BiIr₂NbS₈ (space group Pmn2₁, no. 31), +2% biaxial strain in the (001) plane, other dimensions held by PBE+D3(BJ) → calculated band gap E_g 0.00 eV
ordered In₀.₅Ga₀.₅P (space group P3m1, no. 156), -0.8% biaxial strain in the (0001) plane by HSE06@PBE → calculated band gap E_g 1.25 eV; vs lab value: unstrained In0.5Ga0.5P (phase not stated): band gap 1.8 eV
GeSiO4 (space group P21), -2.4% biaxial strain in the (100) plane by TPSS → calculated band gap E_g 4.07 eV
SiC (silicon carbide) (space group P6̄m2, no. 187) by HSE06@PBE → calculated band gap E_g 2.40 eV; vs lab value: SiC (6H, P63mc): band gap 2.9 eV
SnSi₂Ge₃ (space group Imm2, no. 44), -1.2% biaxial strain in the (001) plane by r2SCAN → calculated band gap E_g 0.47 eV
BaFBr (space group F4̄3m, no. 216), at 4 GPa by HSE06@PBE → calculated band gap E_g 7.38 eV; vs lab value: BaFBr (P4/nmm) at ambient pressure: band gap 8.3 eV (excitation spectrum threshold)
ordered In₀.₅Al₀.₅N (space group P3m1, no. 156), +3% uniaxial strain along [0001], other dimensions held by HSE06 → calculated band gap E_g 1.49 eV; vs lab value: In0.5Al0.5N (alloy, wurtzite, P63mc): optical gap 2.56 eV (film, sputtered on sapphire, degenerate n-type 10^20-10^21 cm-3, Burstein-Moss shifted)
ordered Hf₀.₂₅Ti₀.₇₅O₂ (space group P2/m, no. 10) by PBEsol → calculated band gap E_g 2.05 eV
LaOBiS₂, 2D sheet, -1.6% biaxial strain in its plane by HSE06@PBE → calculated band gap E_g 1.29 eV
Sc3BPb (space group Pm-3m) by PW91 → calculated band gap E_g 0.00 eV
TaNbO₅ (space group Pm, no. 6) by PBE → calculated band gap E_g 1.73 eV
beta-LiPb by r2SCAN → calculated band gap E_g 0.00 eV
ordered Ga₀.₅Al₀.₅Sb (space group R3m, no. 160), at 0.5 GPa by LDA (remark: doubtful: the gap is so narrow that the bands may be crossed or inverted) → calculated band gap E_g 0.07 eV
tetragonal strontium zirconate by r2SCAN → calculated band gap E_g 4.23 eV
LiOH (lithium hydroxide) (space group R3m, no. 160) by GW (G0W0@PBE) → calculated band gap E_g 7.75 eV
Sr₂Pb₂O₃S (space group Fmm2, no. 42), +1.6% biaxial strain in the (001) plane, other dimensions held by rev-vdW-DF2 → calculated band gap E_g 0.65 eV
PbAl₂HfO₆ (space group I4̄2m, no. 121) by PBEsol → calculated band gap E_g 2.31 eV
KSbCuO₃ (space group Imm2, no. 44) by PBE → calculated band gap E_g 0.00 eV
PbCdO₂ (space group P4mm, no. 99) by HSE06@PBE → calculated band gap E_g 2.51 eV
Rb2YAuCl6 (space group Fm-3m) by PBE0@PBE → calculated band gap E_g 4.20 eV
BN (space group F-43m), at 3 GPa by GW (G0W0@LDA) → calculated band gap E_g 6.32 eV; vs lab value: BN (cubic, F-43m) at ambient pressure: band gap 6.4 eV
CuZrO₃ (copper zirconate) (space group R3, no. 146) by PBEsol (remark: not the ground state) → calculated band gap E_g 0.00 eV
Mg₃Pb₂SiCl₁₈, 2D sheet by PBEsol+D3(BJ) → calculated band gap E_g 1.42 eV
layered alpha-lithium aluminate, +1.5% biaxial strain in the (0001) plane, other dimensions held by GW (G0W0@PBE) → calculated band gap E_g 8.76 eV